First-principles data

Formula & Symmetry & System & Functional & Result & expt. \\
\hline
LaCoO3 & R-3c, No. 167 & - & GGA-PBEsol & E_form -2.32 eV atom⁻¹ & formation enthalpy -1232 kJ/mol, or -2.554 eV/atom (powder, 298.15 K, acid solution calorimetry) \\
ZrMoTe8 & P422 & - & SCAN & N(E) within ~0.4 eV of E_F 0.306 states/eV per atom & - \\
HfSi7C8 & Pm, No. 6 & neutral silicon-on-carbon antisite (site 2 of 8), 32-atom simulation cell, with respect to the elemental phases & r²SCAN & defect formation enthalpy ΔH_f 4.35 eV & - \\
ordered Hg0.2Zn0.8Te & Cm, No. 8 & neutral zinc vacancy (site 4 of 4), 30-atom supercell & GGA-PBE & computed HOMO-LUMO gap 0.000 eV & - \\